Calculated properties

Mg2Ru12P7 [P-6] by r2SCAN meta-GGA -> volume 13.8 Å³/atom
Hf5CuSn3 [P63/mcm] by r2SCAN meta-GGA -> volume 20.4 Å³/atom
BaY2Te4 [Cmcm] by r2SCAN+rVV10 -> volume 35.4 Å³/atom; vs experiment: BaY2Te4 (Pnma): volume 34.95 Å³/atom (diffraction)
HfNiSi3 [Cmmm] by r2SCAN meta-GGA -> volume 14.7 Å³/atom
La2OsO5 [I4/m] by r2SCAN meta-GGA -> volume 15.1 Å³/atom
LaFeSn [P4/nmm] by r2SCAN meta-GGA -> volume 25.5 Å³/atom
Ta2Co3Ga [P63/mmc] by r2SCAN meta-GGA -> volume 13.6 Å³/atom
CrCoNiGa [F-43m] by r2SCAN meta-GGA -> volume 11.8 Å³/atom
ScHfTi [Cmcm] by r2SCAN meta-GGA -> volume 21.2 Å³/atom
La6PtAg [I4/mmm] by r2SCAN meta-GGA -> volume 32.0 Å³/atom
Zr4TaN4 [I4/m] by r2SCAN meta-GGA -> volume 12.9 Å³/atom
CuAu6In [Amm2] by r2SCAN meta-GGA -> volume 17.3 Å³/atom
Ba2CdTe3 [Pnma] by r2SCAN+rVV10 -> volume 37.4 Å³/atom; vs experiment: volume 37.20 Å³/atom (293 K, diffraction)
Pu2Pt2In [P4/mbm] by r2SCAN meta-GGA -> volume 22.8 Å³/atom
AcB12H12 [P31c] by r2SCAN meta-GGA -> volume 10.0 Å³/atom
MgAg3Al2 [P4/mmm] by r2SCAN meta-GGA -> volume 16.7 Å³/atom